{"formula": "Gd6C2O5", "sg": "C2/m", "xc": "PBE", "formation energy [eV/atom]": -2.30}
{"formula": "ReAg2I6", "sg": "R-3", "case": "transition: Néel", "xc": "r²SCAN linear response", "Curie-Weiss temperature by linear response [K]": -193}
{"formula": "Heusler InMnCu2", "xc": "PBE", "formation energy [eV/atom]": 0.09}
{"formula": "Ni8Mg", "sg": "I4/mmm", "xc": "r2SCAN", "volume [Å³/atom]": 11.1}
{"formula": "Ag3KTe2", "sg": "P-3m1", "xc": "HSEsol", "magnetic moment [μB/atom]": 0.00}
{"formula": "SnBaF6", "sg": "R-3", "xc": "r²SCAN+rVV10", "magnetic moment [μB/atom]": 0.00}
{"formula": "Fe2Mn3Se6", "sg": "P-3m1", "xc": "r2SCAN", "formation energy [eV/atom]": -0.65}
{"formula": "CrNiKF6", "sg": "Imma", "xc": "r²SCAN+U+rVV10", "theoretical least direct gap [eV]": 3.33}
{"formula": "Mn2LiO4", "sg": "Fd-3m", "xc": "PBE", "magnetic moment [μB/atom]": 1.00}
{"formula": "schafarzikite (FeSb2O4)", "xc": "r²SCAN+rVV10", "volume [Å³/atom]": 15.4, "experiment": "volume 15.60 Å³/atom (diffraction)"}
{"formula": "Mo3Se3Cl", "sg": "R-3", "xc": "r²SCAN+rVV10", "density [g/cm³]": 6.22, "energy above competing phases [meV/atom]": 13, "cohesive energy [eV/atom]": 4.65, "states at Fermi level [per eV per atom]": 0.64}
{"formula": "Au2RbIBr6", "sg": "P1", "xc": "r²SCAN+rVV10", "density [g/cm³]": 5.35, "energy above competing phases [meV/atom]": 48, "cohesive energy [eV/atom]": 2.40}